[evGW0@r²SCAN] CsYHgSe3 (Cmcm), uniaxial strain ∥ [010]: +1.5%, transverse dimensions constant: computed energy gap = 2.7 eV; vs experiment: unstrained CsYHgSe3 (Cmcm): band gap 2.54 eV (single crystal, (001) face, single-crystal optical absorption)
[HSE06 hybrid DFT] La2AgAuGa4 (Amm2): computed energy gap = 0.0 eV